Crystal & Space group & Method & Volume [Å³/atom] & lab value \\
\hline
CeNiPb & F-43m & PBEsol & 22.5 & - \\
tetragonal Co2ThGe2 & P4/nmm & r2SCAN & 16.4 & - \\
orthorhombic H5O2F & P2_12_12 & r2SCAN & 7.5 & - \\
tetragonal BeIr2ThSi & I4mm & r2SCAN & 16.5 & - \\
hexagonal LiB & P6_3/mmc & r2SCAN+rVV10 & 10.8 & - \\
orthorhombic ZrDy5S8 & Immm & PBEsol & 22.5 & - \\
rock salt MgS & Fm-3m & r2SCAN & 17.6 & volume = 17.61 Å³/atom (diffraction) \\
hexagonal Cu2Sr3Si4 & P-62m & r2SCAN+rVV10 & 22.3 & - \\
monoclinic GaBr3 & P2_1/c & HSE06+D3 & 31.4 & volume = 32.76 Å³/atom (diffraction) \\
hexagonal In3O6B & P6_3/m & r2SCAN & 12.8 & - \\
K2S2O8 & P-1 & HSE06 & 16.4 & volume = 14.60 Å³/atom (diffraction) \\
GaBr3Cl6 & R-3 & r2SCAN+rVV10 & 26.5 & - \\
Na2HgF4 & Pnma & r2SCAN & 13.4 & - \\
orthorhombic PbAgBa4P & I2_12_12_1 & r2SCAN & 39.0 & - \\
Ca2HfTiO6 & R3 & r2SCAN & 12.2 & - \\
orthorhombic Pd4RhScH4 & Cmmm & r2SCAN & 10.2 & - \\
orthorhombic SnTiSb & Fddd & r2SCAN & 21.9 & volume = 21.56 Å³/atom (diffraction) \\
orthorhombic SnYSi & Cmcm & r2SCAN & 23.3 & - \\
rhombohedral TiCdO3 & R3c & r2SCAN & 11.3 & TiCdO3 (Pna21): volume = 11.03 Å³/atom (diffraction) \\
Ca2Pd & P-62m & PBEsol & 25.9 & - \\
hexagonal ScKCl3 & P6_3/mmc & r2SCAN+rVV10 & 25.5 & - \\
tetragonal Nb3B2 & P4/mbm & r2SCAN & 12.7 & - \\
trigonal In2O & P-3m1 & HSE06+D3 & 18.2 & - \\
rhombohedral ZrPbO3 & R3c & PBEsol & 14.2 & ZrPbO3 (Pbam): volume = 14.27 Å³/atom (100 K, diffraction) \\
orthorhombic CaBr2 & Pbcn & r2SCAN+rVV10 & 32.0 & CaBr2 (Pnnm): volume = 32.74 Å³/atom (diffraction) \\
ZnIn2I4 & P21 & r2SCAN+rVV10 & 38.1 & - \\
hexagonal CuZrSi & P6_3/mmc & PBE & 15.9 & - \\
hexagonal ordered ZrSb0.5P0.5 & P6_3/mmc & r2SCAN & 21.3 & - \\
tetragonal Sc2NiN2 & I4/mmm & r2SCAN & 11.7 & - \\
ScMgZr2 & P4mm & r2SCAN & 23.3 & - \\
rhombohedral GePBr7 & R3 & r2SCAN+rVV10 & 34.4 & - \\
LiCuF2 & R-3m & r2SCAN+rVV10 & 10.1 & - \\